{"formula": "CaBe2As2", "sg": "P-3m1", "case": "(11-20) surface, 9.5 Å film", "xc": "DFT-HSE06", "EA [eV]": 2.71}
{"formula": "cobalt zirconium silicide (Co2ZrSi2)", "sg": "I4/mmm", "case": "(1 0 0) facet, t_film = 7.4 Å", "xc": "SevenNet-0 (machine-learned potential)", "surface formation energy [J/m²]": 2.05}
{"formula": "CdHgZn2S4", "sg": "P3m1", "case": "(11-20) surface, 6.0 Å film", "xc": "HSE06@PBE", "calculated bandgap [eV]": 2.86}
{"formula": "TiZrSe3Te", "sg": "Pm", "case": "2D form, 1L", "xc": "r2SCAN+D3(BJ)", "remark": "doubtful", "workfunction [eV]": 5.14}
{"formula": "TaNb2CN2", "sg": "Immm", "case": "(010) surface, 8.8 Å film", "xc": "DFT-r2SCAN", "density of electronic states g(E) within roughly 0.2 eV on either side of the Fermi level [states/eV per atom]": 0.433}
{"formula": "cadmium mercury zinc telluride (Cd3Hg2ZnTe6)", "sg": "P3m1", "xc": "DFT-PBE", "formation enthalpy [eV atom⁻¹]": -0.34}
{"formula": "tantalum niobium nitride (TaNb3N4)", "sg": "P-6m2", "case": "Mo at the Ta position (MoTa), substituted fraction x = 1/4", "xc": "DFT (LDA)", "density of electronic states g(E) within roughly 0.4 eV on either side of the Fermi level [states/eV per atom]": 0.105}
{"formula": "calcium zirconium niobium oxide (CaZrNb2O8)", "sg": "C2", "xc": "HSE06@PBE", "calculated largest eigenvalue gap in the neighborhood of the Fermi level [eV]": 5.148, "calculated highest occupied to lowest unoccupied eigenvalue gap [eV]": 5.148}
{"formula": "cubic K2SiF6 (1 1 0) surface", "case": "t_film = 8.6 Å", "experiment": "bulk K2SiF6 (Fm-3m): optical gap = 9.6 eV (powder, 7.3 K, exciton peak in synchrotron VUV luminescence excitation spectrum)", "xc": "DFT-PBE", "calculated lowest direct band-gap energy E_dir [eV]": 6.754}
{"formula": "MgZn3Te4", "sg": "P-43m", "experiment": "MgZn3Te4 (alloy, F-43m): band gap = 2.4 eV (UV-vis-NIR transmittance)", "xc": "HSE06@PBE", "calculated bandgap [eV]": 2.04}
{"formula": "InS", "sg": "P63/mmc", "case": "sheet, 2 layers", "xc": "PBE+D3", "EA [eV]": 4.89}
{"formula": "copper aluminum telluride (CuAlTe2)", "sg": "R-3m", "case": "(11-20) facet, t_film = 6.0 Å", "xc": "DFT-PBE", "mean nearest-neighbour distance [angstrom]": 2.734, "distance between the top and bottom atomic planes of the slab [angstrom]": 3.953, "separation of the closest pair of atoms [angstrom]": 2.650}
{"formula": "rock-salt BaS", "sg": "Fm-3m", "case": "(110) surface, 13.7 Å film", "xc": "DFT-PBEsol", "mean nearest-neighbour distance [angstrom]": 3.057, "distance between the top and bottom atomic planes of the slab [angstrom]": 10.99, "separation of the closest pair of atoms [angstrom]": 3.021}
{"formula": "Mn-Al compound Mn2Al5", "sg": "P4/mbm", "case": "(1 0 0) facet, t_film = 13.2 Å", "xc": "DFT (LDA)", "workfunction [eV]": 4.14}
{"formula": "C14 ZrAl2", "sg": "P63/mmc", "case": "(10-10) surface, 4.6 Å film", "xc": "DFT-r2SCAN", "workfunction [eV]": 3.83}
{"formula": "Ag3AsS3", "sg": "R3c", "case": "neutral vacant As site (VAs), 28-atom host supercell, chemical potentials taken from the elemental phases", "xc": "DFT-PBEsol", "formation energy [eV]": 1.65}
{"formula": "wurtzite AlN", "sg": "P63mc", "experiment": "band gap = 6.3 eV (direct)", "xc": "AM05", "calculated largest eigenvalue gap in the neighborhood of the Fermi level [eV]": 4.019, "calculated highest occupied to lowest unoccupied eigenvalue gap [eV]": 4.019}
{"formula": "HfMg2SiO6", "sg": "R3", "case": "neutral Mg antisite on the Si site (MgSi), 40-atom simulation cell", "xc": "PBE+rVV10L", "net spin magnetic moment per cell [μB]": 1.998, "largest local magnetic moment (spin contribution) [μB]": 0.153}
{"formula": "lead tin telluride (PbSnTe2)", "sg": "P4/mmm", "case": "(1 1 0) facet, t_film = 9.7 Å", "xc": "RPBE", "EA [eV]": 3.69}
{"formula": "fluorite-type CoSi2", "sg": "Fm-3m", "case": "Ga at the Si position (GaSi), substituted fraction x = 1/16", "xc": "DFT (LDA)", "density of electronic states g(E) within roughly 0.4 eV on either side of the Fermi level [states/eV per atom]": 0.413}
{"formula": "AlIn3As4", "sg": "P-43m", "xc": "PET-MAD-S 1.6 (machine-learned potential)", "formation enthalpy [eV atom⁻¹]": -0.43}
{"formula": "wurtzite InP", "sg": "P63mc", "case": "(10-10) surface, 7.2 Å film", "experiment": "InP (cubic, F-43m): electron affinity = 4.4 eV", "xc": "DFT-r2SCAN", "EA [eV]": 3.83}
{"formula": "Sc4O3Se2S", "sg": "C2", "case": "(100) surface, 4.4 Å film", "xc": "r2SCAN+D3(BJ)", "ionisation energy [eV]": 5.60}
{"formula": "bcc K", "experiment": "a = 5.225 Å", "xc": "DFT-PBEsol", "remark": "doubtful", "unit cell dimension a [angstrom]": 5.169, "mean nearest-neighbour distance [angstrom]": 4.477, "mean nearest-neighbour (NN) distance of potassium for a coordination number of 8 [angstrom]": 4.477}